Simulation summary

According to r2SCAN+rVV10, monoclinic Mo₂SbS₂ (P2₁/m) has a volume of 18.9 Å³/atom. When it is measured, the volume is 18.68 Å³/atom (diffraction).